SOGGA predicts that substitutional Cs on the Ba site (site 1 of 2) in orthorhombic BaTiO3 (C2221) (1 out of 6) has a calculated largest eigenvalue gap in the neighborhood of the Fermi level of 1.826 eV and a calculated electronic gap between occupied and empty levels of 0.000 eV. In experiments on undoped BaTiO3 (P4mm), the band gap is 3.4 eV.

B3PW91 gives trigonal CsK2ScP2O8 (P-3m1) a calculated largest eigenvalue gap in the neighborhood of the Fermi level of 6.372 eV and a calculated electronic gap between occupied and empty levels of 6.372 eV.

DD-PBE0 predicts that rhombohedral Ba2LaTaO6 (R-3) has a calculated largest eigenvalue gap in the neighborhood of the Fermi level of 5.654 eV and a calculated electronic gap between occupied and empty levels of 5.654 eV.

r2SCAN predicts that monoclinic Ga6AlCN6 (C2) (pair in the close arrangement) has a calculated largest eigenvalue gap in the neighborhood of the Fermi level of 1.360 eV and a calculated electronic gap between occupied and empty levels of 0.000 eV.

HSE12 gives orthorhombic Na2ZnGe2Se6 (Fmmm) a calculated largest eigenvalue gap in the neighborhood of the Fermi level of 2.753 eV and a calculated electronic gap between occupied and empty levels of 2.753 eV. Experimentally, Na2ZnGe2Se6 (tetragonal) has a band gap of 2.36 eV.

PBEsol predicts that Sn substituting for Bi in KBiO2 (C2/c) (1 in 8) (remark: doubtful) has a calculated largest eigenvalue gap in the neighborhood of the Fermi level of 0.643 eV.

HSE06 gives hexagonal Y3CuGeSe7 (P63) a calculated largest eigenvalue gap in the neighborhood of the Fermi level of 2.098 eV and a calculated electronic gap between occupied and empty levels of 2.098 eV.

HSE06 gives a neutral As-on-P antisite in In6PAs5 (R3) (48-atom cell) a calculated largest eigenvalue gap in the neighborhood of the Fermi level of 0.631 eV and a calculated electronic gap between occupied and empty levels of 0.631 eV.

PBEsol predicts that substitutional Sb on the Se site (next to 3 W) in trigonal WMoS2Se2 (P3m1) (12.5% Sb doping) (remark: doubtful: the moment doesn't fit the electron count, so bands are partly filled on this k-mesh) has a calculated largest eigenvalue gap in the neighborhood of the Fermi level of 0.673 eV and a calculated electronic gap between occupied and empty levels of 0.000 eV. Experiment gives WMoS2Se2 (alloy, P63/mmc) an optical gap of 1.74 eV (nanostructure, UV-Vis absorbance).

r2SCAN+D3(BJ) predicts that monoclinic Sn3O4 (P21/c) has a calculated largest eigenvalue gap in the neighborhood of the Fermi level of 2.146 eV and a calculated electronic gap between occupied and empty levels of 2.146 eV. When Sn3O4 (P21/c) is measured, the band gap is 2.46 eV (powder, nanostructure, UV-vis diffuse reflectance).

HSE06 gives Se substituting for O in CaWO4 (C2/c) (1 in 16) a calculated largest eigenvalue gap in the neighborhood of the Fermi level of 3.581 eV and a calculated electronic gap between occupied and empty levels of 3.581 eV.

HSE06 predicts that substitutional Sn on the Al site (site 3 of 3) in monoclinic ScAlN2 (C2/m) (1 out of 8) has a calculated largest eigenvalue gap in the neighborhood of the Fermi level of 1.958 eV and a calculated electronic gap between occupied and empty levels of 0.000 eV.

MVS predicts that Ge substituting for Sb (site 2 of 2) in InAl4P3Sb2 (Cm) (1 in 6) has a calculated largest eigenvalue gap in the neighborhood of the Fermi level of 1.126 eV and a calculated electronic gap between occupied and empty levels of 0.000 eV.

LDA gives tetragonal Sn2TiO4 (P42/mbc) a calculated largest eigenvalue gap in the neighborhood of the Fermi level of 0.939 eV and a calculated electronic gap between occupied and empty levels of 0.939 eV. Experiment gives it an optical gap of 1.5 eV (roughly, the onset of the photovoltage, at an unstated temperature, by surface photovoltage spectroscopy, on a powder).

HSE06 gives a neutral As vacancy defect in tetragonal CdIn2SiAs4 (I-42m) (calculated in a cell of 32 atoms) a calculated largest eigenvalue gap in the neighborhood of the Fermi level of 0.508 eV and a calculated electronic gap between occupied and empty levels of 0.000 eV.

r2SCAN predicts that substitutional Mg on the Si site (site 3 of 7) in 21R-SiC (3.57% Mg doping) has a calculated largest eigenvalue gap in the neighborhood of the Fermi level of 0.773 eV and a calculated electronic gap between occupied and empty levels of 0.100 eV. Experimentally, undoped SiC (21R, R3m) has a band gap of 2.86 eV (exciton energy gap, at 4.2 or 6 K).